Simulation summary

Q: What does DSH give for AuBiS2 (R-3m) (ε_biax = -1.5% in the (0001) plane)?
A: The calculated smallest direct gap is 2.724 eV.

Q: What does DFT-PBEsol give for Zr2CSb (P63/mmc)?
A: The volume is 17.5 Å³ per atom.

Task: estimate the rVV10 result for Hf3S2Se3Te (Cm).
Answer: volume 25.7 Å³ per atom

Q: What does DFT-PBEsol give for wolframite-type GaTaO4 (P2/c) (+1% uniaxial strain along [100])?
A: The lowest optical phonon at the zone centre (negative if imaginary) is 113.1 cm⁻¹, the mean electronic relative permittivity is 5.081 and the long-wavelength refractive index (mean over directions) is 2.254.

Q: What does HISS give for Hf4AsPTe4 (C2/m)?
A: The density of states within about 0.4 eV of the Fermi level is 0.246 states/eV per atom.

In the lab, VZn3 (Pm-3m) shows a volume of 14.24 Å³/atom (diffraction).
Task: estimate the SevenNet-0 (machine-learned potential) result for VZn3 (P63/mmc).
Answer: volume 14.2 Å³ per atom

Task: estimate the DFT (r2SCAN) result for NiCrF6 (R-3) (remark: not the ground state; without LO-TO splitting).
Answer: top optical phonon 562 cm⁻¹

Q: What does DFT-PBEsol give for Nb7Au (P4/mmm) (under 4 GPa pressure)?
A: The volume is 17.1 Å³ per atom.

Task: estimate the SevenNet-l3i5 (machine-learned potential) result for YSF (P4/nmm).
Answer: energy of formation -2.66 eV per atom

Q: What does DFT-PBEsol give for SrZn2P2 (I4/mmm)?
A: The elastic constant C44 is 8.97 GPa and the Poisson's ratio (Hill average) is 0.338.

Task: estimate the DFT-PBEsol result for CuBSSe (I212121).
Answer: volume 15.1 Å³ per atom

Q: What does PET-MAD-S 1.6 (machine-learned potential) give for Ti3Pt4 (I4/mmm) (+1.6% uniaxial deformation along [100])?
A: The volume is 16.0 Å³ per atom.

Task: estimate the vdW-DF-cx result for InGaAlN3 (Cm).
Answer: mean electron mass 0.16 electron masses

Q: What does DFT-PBEsol give for Mg2CdO3 (Pmmm) (remark: without LO-TO splitting)?
A: The top optical phonon is 583 cm⁻¹.

Task: estimate the DFT (LDA) result for MgZnHfTiN4 (P2/m).
Answer: volume 10.1 Å³ per atom

Q: What does vdW-DF-cx give for Ga2BAlN3As (Pm) (remark: doubtful: it includes the strain energy of another functional's geometry)?
A: The energy of formation is -0.61 eV per atom.

Task: estimate the PET-OMAD-S (machine-learned potential) result for gamma-Sr2GeSe4 (ε_biax = -0.75% in the (001) plane).
Answer: energy relative to the unstrained cell 0.452 meV/atom and mean in-plane stress, positive in tension -0.347 GPa

Task: estimate the DFT (LDA) result for SrNi2Si2 (I4/mmm).
Answer: calculated band gap 0.00 eV

Task: estimate the hybrid DFT (HSE06) result for Ti4RuPd (P4/mmm) (ε_biax = -3% in the (001) plane).
Answer: volume 15.1 Å³ per atom

Q: What does B1WC give for NaLiCs2S2 (C2/m)?
A: The calculated smallest direct gap is 3.060 eV.

Q: What does DFT-PBEsol give for RbMgSb (P4/nmm) (under 1.5 GPa pressure)?
A: The lowest optical phonon at the zone centre (negative if imaginary) is 65.24 cm⁻¹.

Q: What does DFT (r2SCAN) give for NaLiClI (Cc)?
A: The mean electronic relative permittivity is 2.587 and the long-wavelength refractive index (mean over directions) is 1.608.

Q: What does DFT (r2SCAN) give for BaCa3Zn4Ge4 (C2/m) (-2.4% uniaxial deformation along [001])?
A: The longest distance from Ca to its first shell of neighbours is 3.417 Å and the mean transverse strain is 0.570 %.

Q: What does vdW-DF2 give for O1-NiO2 (-1.6% uniaxial deformation along [1-100]) (remark: doubtful: it relaxed to a cell whose proportions differ from the given one's by over 8%)?
A: The calculated band gap is 0.73 eV.

Experiment gives ZnS (F-43m) a volume of 19.84 Å³/atom (diffraction).
Q: What does DFT-PBEsol give for cubic ZnS?
A: The volume is 19.2 Å³ per atom.

Q: What does hybrid DFT (HSE06) give for Sn2Si2CGe3 (Amm2) (at 4 GPa) (remark: without LO-TO splitting)?
A: The top optical phonon is 566 cm⁻¹.

Task: estimate the hybrid DFT (HSE06) result for Mg5InZn (P4/mmm).
Answer: calculated band gap 0.00 eV

Q: What does DFT (r2SCAN) give for MgCd4Hg3Te8 (P3m1)?
A: The energy of formation is -0.48 eV per atom.

Q: What does hybrid DFT (HSE06) give for NbRhSn (F-43m)?
A: The calculated smallest direct gap is 1.553 eV.

Q: What does DFT (r2SCAN) give for La2RuPd (P4/mmm)?
A: The lattice constant a is 3.559 Å, the lattice constant c is 7.419 Å, the density is 8.574 g/cm³ and the mean distance to the nearest neighbour is 3.101 Å.

Task: estimate the SevenNet-0 (machine-learned potential) result for KAlO3 (P4mm).
Answer: energy of formation -1.66 eV per atom

When unstrained InSb (F-43m) is measured, the density is 5.77 g/cm³ (300 K).
Task: estimate the DFT-PBEsol result for InSb-IV (Cmcm) (+2.4% uniaxial deformation along [001]).
Answer: lattice constant a 6.012 Å, lattice constant b 6.186 Å, lattice constant c 17.69 Å, density 7.163 g/cm³, mean distance to the nearest neighbour 2.979 Å and shortest distance from In to its first shell of neighbours 3.006 Å